crystal, symmetry, case, theory, remark, result, experimental value
Rh2CoSe4, "C2/m, monoclinic", [001]–[010] shear strain: +5.4%, BEEF-vdW, -, density of states within about 0.2 eV of the Fermi energy 0.665 states/eV per atom; spin polarization P close to the Fermi level -17.92 %; maximum site-projected spin moment 0.667 μB, -
Nb2GaAlO8, "Cm, monoclinic", -, evGW@r2SCAN, -, theoretical minimum direct band gap 6.630 eV, -
CrNi2Al, Fm-3m, -, RPA@PBEsol, doubtful: it includes the strain energy of another functional's geometry, enthalpy of formation -0.26 eV atom⁻¹, -
Zn2Hg2S3Te, "R3m, rhombohedral", (11-20) in-plane biaxial strain of +1%, SOGGA, -, atomic volume 24.1 Å³/atom, -
Ba2SBr2, "R-3m, rhombohedral", with the lattice vectors of Pb2SBr2, GW (G0W0@HSE06), -, theoretical band gap 4.76 eV, -
GaCdCuS3, "Cm, monoclinic", ordered P1 structure with 57% unlike-atom pairs, r2SCAN+D3(BJ), -, atomic volume 20.4 Å³/atom, -
AgTiHf, "P4/nmm, tetragonal", -, PBEsol, -, enthalpy of formation -0.01 eV atom⁻¹, -
Zr3Si3N8, R3, -, AM05, -, theoretical band gap 2.39 eV, -
MnB4, Immm, spins parallel, PBEsol, -, lattice parameter along the a axis 2.932 Å; length of lattice vector b 4.587 Å; unit-cell parameter c 5.346 Å; volumetric mass density 4.536 g cm⁻³; average distance from each atom to its closest neighbor 1.773 Å, MnB4 (C2/m): density = 4.45 g/cm³ (X-ray density)
Pt2NiCo3, C2/m, -, PBEsol, -, density of states within about 0.2 eV of the Fermi energy 1.068 states/eV per atom; spin polarization P close to the Fermi level -67.01 %; isotropic shear modulus μ (Hill approximation) 117.9 GPa; Hill-averaged Young's modulus 305.4 GPa; maximum site-projected spin moment 1.847 μB; Poisson's ratio ν_H in the Hill approximation 0.295, -
ScGaNb2O8, P-1, +3% biaxial strain in the (010) plane, PBEsol, -, atomic volume 11.4 Å³/atom, -
MnS2 (manganese disulfide), "P63mc, hexagonal", parallel spin alignment, rev-vdW-DF2, -, atomic volume 17.4 Å³/atom, MnS2 (Pa-3): volume = 18.76 Å³/atom (diffraction)
Cs2YScSe4, P-3m1, -, BEEF-vdW, -, atomic volume 31.9 Å³/atom, -
Sn4Cu2Pd, "C2/m, monoclinic", -, PET-OMAD-S (machine-learned potential), -, atomic volume 19.5 Å³/atom, -
Ni5CoSi3, "I-4m2, tetragonal", -, PET-OMat-S (machine-learned potential), -, atomic volume 12.4 Å³/atom, -
C24H28N2O4, "C2/c, monoclinic", -, r2SCAN+rVV10, -, atomic volume 8.9 Å³/atom, "volume = 9.47 Å³/atom (173 K, diffraction)"
In2GeTe, "I-42d, tetragonal", -, r2SCAN+D3(BJ), -, atomic volume 32.3 Å³/atom, -
GaS (gallium(II) sulfide), "R-3m, rhombohedral", -, MN12-SX, -, theoretical band gap 2.61 eV, "GaS (3-layer polytype, R-3m): band gap = 2.55 eV (film, room-temperature photoluminescence)"
CuCoTi, "I4mm, tetragonal", -, PBEsol, -, volumetric mass density 7.642 g cm⁻³; average distance from each atom to its closest neighbor 2.491 Å; lattice parameter along the a axis 3.036 Å; unit-cell parameter c 8.032 Å; shortest Cu nearest-neighbor distance 2.549 Å, -
Ga4BN2As3, "R3m, rhombohedral", -, PET-OMAD-S (machine-learned potential), -, atomic volume 16.7 Å³/atom, -
Fe2InS2, I4/mmm, -, LDA (VWN), -, theoretical band gap 0.00 eV, -
GaAl3Mn3YO12, "R-3, rhombohedral", parallel spin alignment, r2SCAN, -, net magnetic moment μ 0.60 Bohr magnetons per atom, -
LiAg8, "P-3m1, trigonal", -, PBEsol, -, density of states within about 0.2 eV of the Fermi energy 0.270 states/eV per atom, -
GaPt6Sc, "P4/mmm, tetragonal", -, SevenNet-l3i5 (machine-learned potential), -, frequency of the lowest Γ-point optical mode (negative values denote imaginary frequencies) 66.93 cm-1, -
Pt5Mo3, "Pbam, orthorhombic", -, SevenNet-0 (machine-learned potential), -, Debye temperature (elastic) 253.1 K, -
InPd3Mg4, "P4/mmm, tetragonal", +2.4% axial strain in the [001] direction, HLE17, -, theoretical band gap 0.00 eV, -
C6H3I2NO3, "P-1, triclinic", -, N12-SX, -, m_e* 3.92 m_e, -
p-chloranil (C6Cl4O2), -, (001) in-plane biaxial strain of -0.75%, HSE06+D3, -, theoretical minimum direct band gap 2.620 eV, -
CdNa2GeSe3Te, "Cm, monoclinic", with the lattice vectors of Ag2CdGeSe3Te, GW (G0W0@r2SCAN), -, theoretical band gap 2.24 eV, -
C14H4S12, "P-1, triclinic", (001) in-plane biaxial strain of -1%, rVV10, doubtful, direction-averaged hole mass m_h (harmonic mean) 1.356 m_e, -
GaNiMn2N, "P4/mmm, tetragonal", -, PBEsol, -, density of states within about 0.2 eV of the Fermi energy 0.568 states/eV per atom; spin polarization P close to the Fermi level -0.32 %; isotropic shear modulus μ (Hill approximation) 93.73 GPa; Hill-averaged Young's modulus 246.2 GPa; c11 411.9 GPa; c12 178.8 GPa, -
Al8Au, "I4/mmm, tetragonal", -, BLYP, -, density of states within about 0.2 eV of the Fermi energy 0.332 states/eV per atom, -